Simulation summary

r2SCAN run on AgCuAu2Sn2 in C2/m, In atom occupying an Ag lattice site (In_{Ag}), 1 in 6 finished: density of states within about 0.4 eV of the Fermi energy = 0.309 states/eV per atom
r2SCAN run on Sc4CSe3 in Cmmm, neutral Sc vacancy (V_{Sc}) (12-fold site), 32-atom cell finished: density of states within about 0.4 eV of the Fermi energy = 0.323 states/eV per atom
HSE06 run on PdNiGe in P4/nmm, Pb atom occupying a Ni lattice site (Pb_{Ni}), 1 in 8 finished: density of states within about 0.4 eV of the Fermi energy = 0.333 states/eV per atom
r²SCAN+SOC run on ZrAuGa2 in P4/mmm finished: density of states within about 0.4 eV of the Fermi energy = 0.361 states/eV per atom
OFR2 run on ScMnNi4 in F-43m finished: density of states within about 0.4 eV of the Fermi energy = 0.835 states/eV per atom, spin polarization near E_F = -35.57 %, maximum spin magnetic moment on a single atom = 3.872 Bohr magnetons
LDA run on MoVS3Se in Pmm2, neutral S vacancy (Vac_{S}) (site 2 of 3), 24-atom cell finished: density of states within about 0.4 eV of the Fermi energy = 0.500 states/eV per atom
WC run on MnPt5P in P4/mmm finished: density of states within about 0.4 eV of the Fermi energy = 0.445 states/eV per atom, spin polarization near E_F = 31.61 %, maximum spin magnetic moment on a single atom = 4.077 Bohr magnetons [lab value: ordered moment = 3.051 μB (for Mn, 9 K, powder neutron diffraction)]
r²SCAN+D3(BJ)-ATM run on CaLaGaSi in Amm2, neutral interstitial Si (Si_{i}), 28-atom cell finished: density of states within about 0.4 eV of the Fermi energy = 0.431 states/eV per atom
optB88-vdW run on TaSi4C5 in P3m1, Ga substituting for Ta, 1 in 4 finished: density of states within about 0.4 eV of the Fermi energy = 0.097 states/eV per atom
optB88-vdW run on Pd2AgSe4 in Fd-3m, neutral Se vacancy (V_{Se}), 56-atom cell finished: density of states within about 0.4 eV of the Fermi energy = 0.478 states/eV per atom
PBEsol run on ZrIrP in P31m, Fe atom occupying an Ir lattice site (Fe_{Ir}), 1 in 9 finished: density of states within about 0.4 eV of the Fermi energy = 0.539 states/eV per atom, spin polarization near E_F = 0.28 %, cell spin magnetic moment = 1.481 Bohr magnetons, maximum spin magnetic moment on a single atom = 1.032 Bohr magnetons
PBEsol run on Ca2AgTeO6 in P1, S atom occupying an O lattice site (S_{O}) (site 4 of 6), 1 in 18 finished: density of states within about 0.4 eV of the Fermi energy = 0.264 states/eV per atom
PBEsol run on TlFeS2 in C2/m, neutral S vacancy (V_{S}) (site 1 of 2), 32-atom cell (remark: doubtful: the cells may be in different spin or electronic states, so their differences needn't come from the stated change) finished: density of states within about 0.4 eV of the Fermi energy = 0.547 states/eV per atom
LDA run on MgCu2Zn10 in P-1, neutral Cu vacancy, 26-atom cell finished: density of states within about 0.4 eV of the Fermi energy = 0.298 states/eV per atom
r²SCAN+D3(BJ) run on CaLa4Se5 in I4/m, Te atom occupying a Se lattice site (Te_{Se}) (next to 1 Ca and 5 La), 1 in 15 finished: density of states within about 0.4 eV of the Fermi energy = 0.502 states/eV per atom
PBEsol run on LaY2InO in P4/mmm, neutral La-on-In antisite (La_{In}), 30-atom cell finished: density of states within about 0.4 eV of the Fermi energy = 0.726 states/eV per atom